DFT results

Formula & Symmetry & Case & Method & Remark & Result & experiment \\
\hline
beryllium sulfide & No. 9 & (010) surface plane & DFT-r2SCAN & - & E_surf 0.58 J/m² & - \\
SrPdIn2 & No. 63 & (170) surface plane & DFT-r2SCAN & - & electron work function 3.11 eV & - \\
InNbN2 & No. 194 & - & HSEsol & - & calculated direct band gap 1.70 eV; calculated SOC-corrected band gap 0.65 eV; crystallographic density Dx 8.80 g/cm3; energy relative to the most stable decomposition products 249 meV per atom & - \\
ScIrMo4O12 & No. 35 & - & r2SCAN+U & the magnetic order is undecided & magnetization M 0.33 μB per atom & - \\
Ba3Te2O7 & No. 15 & - & PBE0 & - & enthalpy of formation -2.03 eV/atom & - \\
MnAl7Nb7WO32 & No. 6 & - & DFT-r2SCAN & - & shear modulus 75 GPa; Young's modulus 199 GPa & - \\
Bi6IrO12 & No. 148 & (10-10) surface plane & DFT-r2SCAN & - & E_surf 0.37 J/m² & - \\
terbium(III) oxide & No. 12 & - & DFT-r2SCAN & - & Wulff-shape surface energy Σγ_hkl A_hkl/ΣA_hkl 1.12 J/m²; Wulff area fraction of the main facet family 27 %; flatness of the Wulff polyhedron 1.27; elongation of the equilibrium crystal habit 1.02; equilibrium morphology sphericity 0.88; ΔEf (5 nm particle) -3.716 eV/atom & - \\
Sr2LaN2 & No. 166 & - & r2SCAN+rVV10 & - & sliding energy barrier 0.58 meV Å⁻²; sliding energy barrier (higher value if there are two interlayer gaps) 0.58 meV Å⁻² & - \\
LuV2O6 & No. 2 & - & DFT-HSE06 & - & enthalpy of formation -2.85 eV/atom & - \\
CuNbO4 & No. 13 & - & DFT-r2SCAN & - & crystallographic density Dx 5.80 g/cm3; energy relative to the most stable decomposition products 73 meV per atom; crystal binding energy relative to isolated atoms 5.49 eV/atom & - \\
L21 Co2TaGa & - & - & DFT-r2SCAN & - & volume per atom 12.9 Å3/atom & volume = 12.99 Å³/atom (diffraction) \\
Cu3PSeS3 & No. 31 & hydrogen in an interstitial position & the study of a defect (r2SCAN+rVV10, against HSE06's band edges) & - & defect formation enthalpy at mid-gap EF under the growth conditions most favourable to the defect 1.74 eV; defect formation energy of interstitial hydrogen in the +1 charge state for EF at the top of the valence band 1.06 eV & - \\
Tl4Ru4O13 & No. 51 & neutral vacancy on the oxygen sublattice, O-rich & DFT-r2SCAN & - & formation energy 1.43 eV & - \\
L21 Pd2ZrAl & - & (211) surface plane & DFT-r2SCAN & - & electron work function 3.85 eV & - \\
Lu2Zr11C12 & R-3m & interstitial H & DFT-r2SCAN & - & single-atom hydrogen binding energy in the host 1.10 eV; relaxation volume of one H interstitial -3.0 Å³; change in total magnetization of the cell upon insertion of one H atom 0.00 Bohr magnetons & - \\
In2Ga4SeS5 & Cc & - & r2SCAN+rVV10 & - & enthalpy of formation -0.72 eV/atom & - \\
Gd3O(CO3)3(OH) & No. 146 & - & DFT-HSE06 & the magnetic order is undecided & largest local moment 6.84 Bohr magnetons; magnetization 0.40 T; energy by which FM order is favored over the best competing order 0.0 meV per magnetic atom & - \\
Mg9Sb2AsN3 & Cmmm & - & derived from a search for surface states (r2SCAN+rVV10) & may differ on a face or cut of like energy & bulk bandgap retention at the surface with a semilocal functional 87 % & - \\
Cu2SiSe3 & No. 9 & - & DFT-r2SCAN & - & crystallographic density Dx 5.24 g/cm3; energy relative to the most stable decomposition products 32 meV per atom; crystal binding energy relative to isolated atoms 3.68 eV/atom & density = 5.237 g/cm³ (β, monoclinic, X-ray density) \\
angelellite (Fe4O3(AsO4)2) & - & - & r2SCAN+U & - & bulk modulus B0 131 GPa & - \\
CsVO2Cl2 & No. 62 & (210) surface plane & r2SCAN+rVV10 & - & E_surf 0.17 J/m² & - \\
Tl3Ga5O12 & No. 230 & - & DFT-HSE06 & - & calculated direct band gap 2.05 eV; calculated SOC-corrected band gap 2.01 eV & - \\
Nb7VO20 & Immm & - & PBEsol, with faces that a learned potential relaxed and DFT didn't & - & 5 nm particle formation energy from slabs optimized with a machine learning potential rather than DFT -2.546 eV/atom & - \\
MgRu30Zn4Si & No. 12 & - & DFT-r2SCAN & - & enthalpy of formation -0.03 eV/atom & - \\
LiSm2SbO6 & No. 14 & - & DFT-r2SCAN & - & volume per atom 12.2 Å3/atom & - \\
RhSnCl5 & No. 14 & indium at the tin position & the study of a defect (r2SCAN+rVV10, against HSE06's band edges) & - & defect formation enthalpy at mid-gap EF under the growth conditions most favourable to the defect 1.33 eV & - \\
NaSrCu2ScZrSe6 & No. 4 & - & DFT-r2SCAN & - & volume per atom 22.4 Å3/atom & - \\
Ni2BeAl & No. 225 & (111) surface plane, spin-restricted & DFT-r2SCAN & - & E_surf 2.34 J/m² & - \\
Sr2HfGeO6 & No. 87 & - & DFT-HSE06 & - & enthalpy of formation -2.89 eV/atom & - \\
KBaScMoO6 & No. 131 & - & DFT-r2SCAN & - & bulk modulus B0 156 GPa & - \\
RuCu & No. 129 & - & DFT-r2SCAN & - & volume per atom 12.7 Å3/atom & - \\